Computed values

Formula & Symmetry & Case & measured & Theory & Remark & Result \\
\hline
Mo2S2SeTe & Pm & nanosheet, 2-layer-thick film & - & GGA-PBE & doubtful & conduction-band effective mass 0.64 m_e \\
LiAlS2 & P3m1 & - & - & PET-OMat-S (machine-learned potential) & - & volume per atom 20.1 Å3/atom \\
Zn2Mg2CdTe5 & Pm & - & - & PET-OMat-S (machine-learned potential) & - & bulk modulus B0 37 GPa \\
ordered Ge0.5Si2.5N4 & Pm & neutral Si vacancy (V_Si) (site 4 of 5), periodic cell with 28 atoms & - & LDA & doubtful: the moment doesn't fit the electron count, so bands are partly filled on this k-mesh & total spin magnetic moment of the cell 3.365 μ_B; largest local magnetic moment (spin contribution) 0.628 μ_B \\
GaVS4 & Cmcm & (110) surface, 5.6 Å film & - & GGA-PBE & - & E_vac − E_CBM 3.73 eV \\
ZnMgSr4B4O12 & C2/m & - & - & MACE-MPA-0+D3(BJ) (machine-learned potential) & - & volume per atom 11.6 Å3/atom \\
iron selenide & P4/nmm & nanosheet, 1L nanosheet & FeSe (P4/nmm): work function = 5.05 eV (on the (001) face, by laser photoemission, on a cleaved crystal) & LDA & doubtful & WF 4.57 eV \\
Co2ZnS4 & I4_1/amd & P on the S site (P_S), 1 out of 16 & - & GGA-PBE & doubtful: the moment doesn't fit the electron count, so bands are partly filled on this k-mesh & total spin magnetic moment of the cell 0.659 μ_B; largest local magnetic moment (spin contribution) 0.093 μ_B \\